| crystal | symmetry | system | functional | remark | result | experimental value |
|---|---|---|---|---|---|---|
| Ti2WO6 | P-31m | - | TM | - | volume per atom 11 Å3/atom | - |
| ZrHf2Se4Te2 | Cm | - | LDA | - | calculated band gap 0.0 eV | - |
| InAsO4 | P21/c | - | SevenNet-l3i5 (machine-learned potential) | without LO-TO splitting | highest phonon wavenumber at q = 0 (without LO–TO splitting) 711 cm⁻¹ | - |
| TiSe2 | Pbcn | on the lattice of PbSe2 | rSCAN | - | calculated smallest direct gap 0.755 eV | TiSe2 (P-3c1): band gap = 0.11 eV (film, 2 layers, 10 K, ARPES) |
| GeSi5 | P3m1 | -1.2% axial strain in the [11-20] direction | r2SCAN | - | calculated smallest direct gap 1.122 eV | - |
| FeSi4O4 | Cmmm | - | rev-vdW-DF2 | - | total magnetic moment per atom 0.2 μB/atom | - |
| Cu3Ni2Co2 | Imm2 | P = 16 GPa | HISS | - | electronic DOS in a window of about ±0.2 eV centered on the Fermi energy 0.283 states/eV per atom; near-EF spin polarization -30.24 %; highest spin magnetic moment among all atomic sites 2.201 Bohr magnetons | - |
| SnSi3C2Ge2 | P-4m2 | - | GFN1-xTB (tight binding) | - | volume per atom 16 Å3/atom | - |
| CuS2O7 | P-1 | lattice fixed to that of CdS2O7 | PBEsol | doubtful: the gap is so narrow that the bands may be inverted | reciprocal of the direction-averaged inverse hole effective mass 2.995 m_e | - |
| SnGe4C | Cm | -1.5% uniaxial strain along [001] | r2SCAN | - | calculated band gap 0.0 eV | - |
| Al8P5As3 | Amm2 | Amm2 atomic arrangement with 54% mixed pairs | HSE06 | - | calculated smallest direct gap 2.123 eV; relative energy taking the Amm2 atomic ordering with 38% unlike-species pairs as zero 0.342 meV atom⁻¹ | - |
| C6H12N3OP | R3m | P = 2 GPa | rVV10 | - | volume per atom 7 Å3/atom | C6H12N3OP (R3m) at ambient pressure: volume = 7.89 Å³/atom (diffraction) |
| Mn3P | Cmcm | -2.4% axial strain in the [010] direction | PBEsol | - | longest Mn–X distance (X = first-shell neighbor) 2.662 Å; average strain perpendicular to the loading direction 0.824 % | - |
| KInBr3 | R3 | - | WC | - | volume per atom 36 Å3/atom | - |
| FeCr3 | Cmcm | biaxially strained by -2.4% in the (001) plane | r2SCAN | doubtful | total magnetic moment per atom 0.5 μB/atom | - |
| BiMnLi | P4/nmm | - | r2SCAN | not the ground state | formation enthalpy -0.2 eV atom⁻¹ | - |
| CuSiP2 | I-42d | -1.2% uniaxial strain along [100] | r2SCAN | - | calculated band gap 0.0 eV | - |
| Zn12ScHfY2 | P-6m2 | - | MACE-MPA-0 (machine-learned potential) | - | single-crystal elastic constant C11 68.25 GPa; single-crystal elastic constant C12 73.58 GPa; single-crystal elastic constant C13 45.42 GPa; single-crystal elastic constant C33 142.6 GPa; single-crystal elastic constant C44 35.03 GPa | - |
| NiFe7 | Pmmm | biaxially strained by -2.25% in the (001) plane | r2SCAN+rVV10 | - | total magnetic moment per atom 2.5 μB/atom | - |
| C10H6Se2 | P-1 | lattice fixed to that of C10H6S2 | EV93 | - | calculated band gap 2.4 eV | - |
| MoCrPt6 | P4/mmm | - | PBEsol | - | ρ 18.51 g cm⁻³; average nearest-neighbor distance ⟨dNN⟩ 2.746 Å; a-axis lattice constant 3.894 Å; unit cell dimension c 7.798 Å; avg. NN distance at the Mo site (12 neighbors) 2.746 Å | - |
| wolframite-type MgMoO4 | P2/c | - | PBEsol | doubtful | reciprocal of the direction-averaged inverse hole effective mass 2.958 m_e | - |
| ZrTa3Pt2Ge4 | P1 | P1 order with 50% unlike pairs | HSE06 | doubtful: it includes the strain energy of another functional's geometry | formation enthalpy -0.5 eV atom⁻¹ | - |
| C6H8N2 | P21/c | P = 3 GPa | PET-MAD-S 1.6+D3(BJ) (machine-learned potential) | without LO-TO splitting | highest phonon wavenumber at q = 0 (without LO–TO splitting) 3169 cm⁻¹ | - |